Computed values

When ordered SnS₁.₂₅Se₀.₇₅ (Cm) (under biaxial strain of -1.5% in the (001) plane, other dimensions fixed) is calculated with DFT-PBEsol, the effective mass of electrons is 0.34 mₑ.
When ZnSnSe₂ (R3̄m) is calculated with DFT-PBEsol, the lowest optical-branch frequency at the BZ center (negative for an imaginary mode) is 22.20 1/cm.
We ran DFT-PBEsol on Mo₂RuSi₆ (P3̄m1) (P = 1.5 GPa) and found that its V/N is 15 A^3/atom.
We ran SCAN on VTi₂WO₈ (Pmmm) and found that its magnetic moment per atom is 0.2 μ_B/atom.
We ran DFT-PBE on Al₂Ga₃PAs₄ (R3m) and found that its lattice parameter a is 4.026 Å, its lattice parameter c is 49.30 Å, its ρ is 4.274 g/cm^3, its mean distance to the closest neighbouring atom is 2.451 Å, its smallest first-neighbour distance of phosphorus is 2.386 Å and its distance from P to its farthest first-shell neighbor is 2.441 Å.
We ran MACE-MPA-0 (machine-learned potential) on Co3NiSi8 (R-3m) (-3% biaxial strain in the (0001) plane, other dimensions held) and found that its E_strain is 35.82 meV per atom and its ⟨σ∥⟩ (tension positive) is -15.40 GPa.
We ran PET-OMat-S (machine-learned potential) on ordered CdS₀.₇₅Se₀.₂₅ (Pm) and found that its V/N is 27 A^3/atom.
When L12 Ir₃Ta (Pm3̄m) (under biaxial strain of +2.25% in the (001) plane, other dimensions fixed) is calculated with CHGNet 0.3.0 (machine-learned potential) (remark: without LO-TO splitting), the top zone-centre optical mode is 90 1/cm.
We ran EAM (force field) on fluorite-type CuAl₂ and found that its C11 is 121.6 GPa, its C12 is 83.66 GPa and its C44 is -6.85 GPa.
When NbK₃O₈ (I4̄2m) (ε_biax = +1% in the (110) plane) is calculated with DFT-PBEsol (remark: doubtful), the hole effective mass (harmonic mean over directions) is 3.600 mₑ.
When VMnCa₂O₆ (P4/mmm) is calculated with PET-OMat-S (machine-learned potential), the GH is 83.69 GPa and the Young's modulus E in the Hill approximation is 212.9 GPa.
When Ti₃SrBa₂O₉ (Pmm2) is calculated with SCAN (remark: doubtful: it includes the strain energy of another functional's geometry), the formation enthalpy is -3.5 eV per atom.
We ran PW91 on Co3NiGeSi3 (R3) (remark: doubtful: it includes the strain energy of another functional's geometry) and found that its formation enthalpy is -0.4 eV per atom.
We ran DFT-PBE on InTl₂LiF₆ (Fm3̄m) and found that its lattice parameter a is 8.576 Å, its ρ is 6.788 g/cm^3, its mean distance to the closest neighbouring atom is 2.306 Å, its smallest first-neighbour distance of indium is 2.119 Å and its distance from In to its farthest first-shell neighbor is 2.119 Å.
We ran PBE0@PBE on Mo₂WS₄Se₂ (P3m1) (+2.25% uniaxial strain parallel to [11̄00]) and found that its computed energy gap is 1.6 eV.
When GaInSSe (P6̄m2) (-3% uniaxial strain parallel to [0001]) is calculated with PBE+D3(BJ), the lowest optical-branch frequency at the BZ center (negative for an imaginary mode) is 25.46 1/cm.
When SrFI (P6₃/mmc) is calculated with DFT-PBEsol, the effective mass of electrons is 0.43 mₑ.
When ZnGdPO (R3̄m) (+1% uniaxial strain parallel to [11̄00]) is calculated with DFT-PBEsol, the lattice parameter a is 3.907 Å, the lattice parameter c is 30.12 Å, the ρ is 6.792 g/cm^3, the mean distance to the closest neighbouring atom is 2.319 Å, the smallest first-neighbour distance of phosphorus is 2.366 Å and the distance from P to its farthest first-shell neighbor is 2.519 Å. In the lab, unstrained ZnGdPO (R-3m) shows a = 3.918, c = 30.531 Å (single crystal, 300 K, single-crystal X-ray diffraction).
We ran DFT-r2SCAN on half-Heusler TiCoSb (F-43m) (+2.4% uniaxial strain along [110]) (remark: without LO-TO splitting) and found that its top zone-centre optical mode is 260 1/cm. Measurements on unstrained TiCoSb (half-Heusler, F-43m) find a highest zone-centre phonon of 264 cm⁻¹ (300 K, Raman spectroscopy).
When Mo₂W₂S₃Se₅ (P3m1) (ε_biax = -3% in the (0001) plane) is calculated with GFN1-xTB (tight binding), the effective mass of electrons is 0.82 mₑ.
We ran DFT-PBE on a sheet of PtS₂ (platinum disulfide) and found that its computed energy gap is 1.8 eV.
We ran DFT-PBEsol on NiFeSbBr (P3m1) and found that its V/N is 17 A^3/atom.
We ran DFT-PBEsol on ordered W₀.₅Mo₀.₅N (P6̄m2) (under biaxial strain of +2.4% in the (0001) plane, other dimensions fixed) and found that its mean distance to the closest neighbouring atom is 2.185 Å, its smallest first-neighbour distance of nitrogen is 2.175 Å and its distance from N to its farthest first-shell neighbor is 2.218 Å.
We ran GW (G0W0@PBE) on Al4AsP3 (P-43m) and found that its computed energy gap is 1.9 eV.
When Cd₂BaPAs (P4mm) is calculated with DFT-r2SCAN, the formation enthalpy is -0.6 eV per atom.
We ran DFT-PBE on ordered In₀.₅Al₀.₅Sb (R3m) (-3% uniaxial strain parallel to [0001]) and found that its lattice parameter a is 4.572 Å, its lattice parameter c is 21.59 Å, its ρ is 4.910 g/cm^3, its mean distance to the closest neighbouring atom is 2.715 Å, its smallest first-neighbour distance of antimony is 2.652 Å and its distance from Sb to its farthest first-shell neighbor is 2.826 Å.
When Sn₂Cu₅Ag₄Sb (Cm) is calculated with DFT-PBEsol, the V/N is 16 A^3/atom.
We ran DFT-PBEsol on FeMn₂Te₃ (R32) (under biaxial strain of -2.25% in the (0001) plane, other dimensions fixed) and found that its magnetic moment per atom is 1.5 μ_B/atom.
We ran DFT-PBEsol on TiPbO₂Se (Pmm2) and found that its ρ is 6.951 g/cm^3, its mean distance to the closest neighbouring atom is 2.151 Å, its lattice parameter a is 3.696 Å, its lattice parameter b is 5.048 Å, its lattice parameter c is 4.687 Å and its Se-site bond length averaged over the 2 nearest neighbours is 2.569 Å.
We ran DFT (LDA) on Zr₂PbSrO₆ (Pmm2) and found that its V/N is 14 A^3/atom.
We ran PBE+D3 on Cd₂BaSb₂ (Cmc2₁) and found that its V/N is 33 A^3/atom.
When zincblende tin carbide (F4̄3m) is calculated with optB88-vdW, the V/N is 17 A^3/atom.